Simulation summary

| Formula | Space group | System | experiment | Method | Remark | Result |
|---|---|---|---|---|---|---|
| Gd2MnNi2 | Immm | - | - | DFT-PBEsol | - | compression modulus 90 GPa |
| Ga3AlP4 | R3m | -0.8% uniaxial strain along [0001] | - | DFT-PBEsol | - | a 3.856 Å; lattice constant c 37.41 Å; density 3.723 g/cc; ⟨dNN⟩ 2.348 Å; minimum first-shell coordination distance d_min of Al 2.354 Å; longest Al–X distance (X = first-shell neighbor) 2.356 Å |
| Al3As2Bi | No. 44 | - | - | N12 | - | atomic volume 25.1 Å^3/atom |
| MnPdPt2O6 | Cmmm | - | - | PBEsol+SOC | not the ground state | magnetic moment per atom 0.49 Bohr magnetons per atom |
| ordered Ta0.5Nb0.5P | No. 25 | (010) biaxial strain, ε = +1.5% | - | DFT-r2SCAN | - | atomic volume 16.1 Å^3/atom |
| Sr4Sb2O | No. 107 | - | - | DFT-r2SCAN | - | computed Eg (direct) 1.475 eV |
| ordered CuGaS0.5Te1.5 | No. 5 | - | - | DFT-PBEsol | - | compression modulus 63 GPa |
| rhombohedral Ba2BiTaO6 | - | (10-10) biaxial strain, ε = +2% | Ba2BiTaO6 (R-3): band gap = 3.2 eV (film, 40 nm, optical absorption) | HISS | doubtful: the cells may differ in a second way, such as a distortion that only some of them made, so their differences needn't come from the stated change | computed band gap 3.99 eV |
| ordered HgS0.25Se0.5Te0.25 | No. 160 | - | - | DFT-PBEsol | - | ΔHf -0.17 eV atom⁻¹ |
| ordered In2S0.5Se0.5 | No. 12 | (001) biaxial strain, ε = +1% | - | DFT-HSE06 | - | atomic volume 27.1 Å^3/atom |
| TaNb2TiC4 | No. 156 | - | - | r2SCAN+rVV10 | - | computed band gap 0.00 eV |
| LuAu2AgGa2 | No. 164 | - | - | DFT-PBEsol | - | ΔHf -0.49 eV atom⁻¹ |
| CsCl-type VRu | - | (110) biaxial strain, ε = +3% | - | r2SCAN+D3(BJ)-ATM | - | near-Fermi-level density of states (DOS, window half-width ≈ 0.2 eV) 1.651 states/eV per atom; avg. Fermi velocity vF 2.971 10⁵ m/s; strain-induced change in total energy 27.33 meV atom⁻¹; direction-averaged in-plane stress σip (positive for tension) 10.14 GPa |
| MoVSe4 | No. 187 | - | - | rVV10 | without LO-TO splitting | maximum zone-center phonon frequency (no LO-TO splitting) 328 cm^-1 |
| MgSn2Bi2 | No. 36 | using the MgSn2Sb2 cell parameters | - | DFT-PBEsol | - | near-Fermi-level density of states (DOS, window half-width ≈ 0.2 eV) 0.381 states/eV per atom |
| In2SiSTe2 | P3m1 | - | - | DFT-HSE06 | - | compression modulus 25 GPa |
| La6Cu3Ni | Amm2 | -0.5% uniaxial strain along [010] | - | r2SCAN+SOC | - | near-Fermi-level density of states (DOS, window half-width ≈ 0.2 eV) 0.955 states/eV per atom |
| Sc3AlIr4 | No. 229 | - | - | TPSS | doubtful: it includes the strain energy of another functional's geometry | mixing enthalpy with respect to Pm-3m ScIr and Pm-3m AlIr 6.794 meV atom⁻¹ |
| CoTaO3 | No. 148 | - | - | DFT-r2SCAN | - | ΔHf -2.19 eV atom⁻¹ |
| BaSrAgBi | F-43m | at 6 GPa | - | DFT-r2SCAN | doubtful: the gap is so narrow that the bands may be crossed or inverted | computed band gap 0.09 eV |
| V2GaC | No. 160 | - | - | MACE-MPA-0 (machine-learned potential) | - | ΔHf -0.52 eV atom⁻¹ |
| TaPt | No. 63 | (010) biaxial strain, ε = -1.5% | - | DFT-r2SCAN | - | longest Ta–X distance (X = first-shell neighbor) 2.849 Å; relative change in the (010) interplanar spacing 1.351 % |
| K3Cu3As2 | No. 166 | - | - | PBEsol+D3 | - | computed band gap 1.06 eV |
| Sc5InAlN7 | No. 160 | - | - | DFT-HSE06 | - | computed Eg (direct) 2.503 eV; reciprocal of the direction-averaged inverse hole effective mass 0.595 m_0 |
| WPd3 | No. 139 | +1% axial strain in the [110] direction | - | EAM (force field) | - | atomic volume 15.8 Å^3/atom |
| CS2 | No. 167 | external pressure of 8 GPa | - | rVV10 | - | frequency of the lowest Γ-point optical mode (negative values denote imaginary frequencies) 41.58 cm^-1 |
| MoV2B6 | No. 191 | - | - | DFT-PBEsol | - | atomic volume 8.0 Å^3/atom |
| akimotoite (MgSiO3) | No. 148 | +3% axial strain in the [0001] direction | unstrained MgSiO3 (R-3): highest zone-centre phonon = 802 cm⁻¹ (powder, 293 K, Raman spectroscopy) | DFT-PBEsol | without LO-TO splitting | maximum zone-center phonon frequency (no LO-TO splitting) 755 cm^-1 |
| Mn4CoPd | No. 123 | - | - | DFT-r2SCAN | doubtful: it relaxed to a cell whose proportions differ from the given one's by over 8%; without LO-TO splitting | maximum zone-center phonon frequency (no LO-TO splitting) 270 cm^-1 |
| LaNi2BiC | No. 63 | - | - | vdW-DF2 | - | ΔHf -0.25 eV atom⁻¹ |
| Ca5VO6 | No. 12 | - | - | r2SCANh | not the ground state | computed band gap 2.42 eV |
| B3P2Sb | No. 44 | external pressure of 6 GPa | - | PET-OMat-S (machine-learned potential) | - | atomic volume 13.1 Å^3/atom |